Calculated properties

We ran an optimally tuned hybrid (PBE-based) on Ag$_2$MgSnTe$_4$ (I$\bar{4}$2m, no. 121) and found that its tuned short-range exact-exchange mixing parameter is 32.7 % and its spread of the Wannier function used for tuning is 3.13 Å².

We ran r²SCAN on Bi$_3$B$_5$O$_{12}$ (Pnma, no. 62) and found that its conduction-band density of states effective mass is 2.51 mₑ, its hole density-of-states effective mass is 3.95 mₑ, its smallest splitting between the lowest and next conduction bands near the conduction band minimum is 0.00 eV, its effective electron mass m$_n$* in the direction of lowest mass is 0.65 mₑ, its magnitude of the exchange splitting of the conduction band edge is 0.00 eV and its energy of the next band above the CBM at the same k-point, relative to the CBM is 0.00 eV.

When Ba(BF$_4$)$_2$ (C2/m, no. 12) (start: r²SCAN) is calculated with GW (G0W0@r²SCAN), the calculated band gap is 13.53 eV.

When InAlSe$_2$ (I4/mcm, no. 140) is calculated with HSE, the formation energy is -0.77 eV per atom.

We ran r²SCAN+U on Cu$_3$ZnW$_4$O$_{16}$ (P1, no. 1) and found that its shear modulus is 56 GPa and its E is 147 GPa.

When the (001) face of Mg$_6$Ge$_2$Si (Immm, no. 71) is calculated with r²SCAN, the surface formation energy is 0.88 J/m^2.

When Ti$_5$Se$_4$ (I4/m, no. 87) is calculated with r²SCAN (remark: the magnetic order is undecided), the magnetic moment is 0.00 μB/atom.

When the (0001) face of Mg$_5$Pd$_2$ (P6$_3$/mmc, no. 194) is calculated with r²SCAN, the surface formation energy is 0.88 J/m^2.

When RbPrTe$_4$ (P4/nbm, no. 125) is calculated with r²SCAN+rVV10, the calculated density is 5.54 g/cm³ and the energy above the convex hull of competing phases is 2 meV/atom.

When orthorhombic MgGeN$_2$ (Pna2$_1$, no. 33) is calculated with r²SCAN's harmonic phonons, and in part a learned potential's expansion of a structure that it relaxed and DFT didn't, the band gap shift due to zero-point motion, with phonons from r2SCAN is -349 meV, the band-gap shift ΔE$_g$ at 300 K from the static-lattice value, using r2SCAN phonons is -436 meV and the rate of band-gap change with temperature around 300 K, using r2SCAN lattice dynamics is -0.567 meV/K.

When LaB3O6 (C2/c) is calculated with HSE, the formation energy is -2.89 eV per atom.

We ran HSE on TiNb$_3$O$_6$ (R$\bar{3}$, no. 148) and found that its calculated minimum direct band gap is 1.53 eV.

We ran phonons alone in r²SCAN, at 300 K on Sc$_3$PS$_2$ (Immm, no. 71) and found that its electron mean free path λ at 300 K (r2SCAN) is 6.9 nm.

We ran GW (G0W0@r²SCAN) on Mg$_2$Ge$_2$As$_3$P (C2, no. 5) (start: r²SCAN) and found that its calculated band gap is 2.06 eV.

When LiMnCl3 (C2/m) is calculated with r²SCAN+U+rVV10, the cell volume per atom is 20.6 A^3/atom.

When Cu10In7 (C2/m) is calculated with r²SCAN, for the best-conducting or the mean polarisation, the lowest plasmon energy for the most conductive or the average polarisation is 12.63 eV.

We ran r²SCAN on Sc$_2$Zr$_5$O$_{13}$ (P1, no. 1) and found that its shear modulus is 97 GPa and its E is 252 GPa.

When Mg2C (Fm-3m) is calculated with r²SCAN, the cell volume per atom is 13.3 A^3/atom.

When LaTaO$_4$ (Pbcm, no. 57) is calculated with r²SCAN+rVV10, the cell volume per atom is 13.7 A^3/atom. When LaTaO4 (Cmc21) is measured, the volume is 13.70 Å³/atom (diffraction).

We ran r²SCAN+rVV10 on LaBiSe$_3$ (Cmcm, no. 63) and found that its κ$_{ph}$,a (300 K, r2SCAN BTE) is 1.57 W m-1 K-1, its r2SCAN lattice thermal conductivity κ$_L$ in the b direction at 300 K from the phonon Boltzmann equation is 0.95 W m-1 K-1, its lattice thermal conductivity κ$_L$ in the c direction at 300 K from the phonon BTE with the r2SCAN functional is 0.93 W m-1 K-1, its MFP below which phonons contribute 50% of κ$_{lat}$ at 300 K (r²SCAN, BTE) is 6.4 nm, its average LTC at 300 K excluding isotope scattering, from r2SCAN Boltzmann transport calculations is 1.15 W m-1 K-1 and its 4-phonon to total scattering rate ratio for heat-carrying modes (phonon BTE, r2SCAN, 300 K) is 11.0 %.

When AgMg$_2$AlTe$_4$ (I$\bar{4}$, no. 82) is calculated with r²SCAN+rVV10, the shear modulus is 15 GPa and the E is 39 GPa.

We ran r²SCAN+U on Na$_2$Cu$_5$Ge$_4$O$_{14}$ (P$\bar{1}$, no. 2) and found that its shear modulus is 32 GPa and its E is 81 GPa.

We ran r²SCAN on ZrCuSiAs-type LaZnAsO (P4/nmm, no. 129) and found that its calculated density is 6.43 g/cm³, its energy above the convex hull of competing phases is -130 meV/atom and its cohesive energy is 4.86 eV per atom.

We ran r²SCAN on CdNpO$_4$ (Cmmm, no. 65) and found that its magnetic moment is 0.00 μB/atom.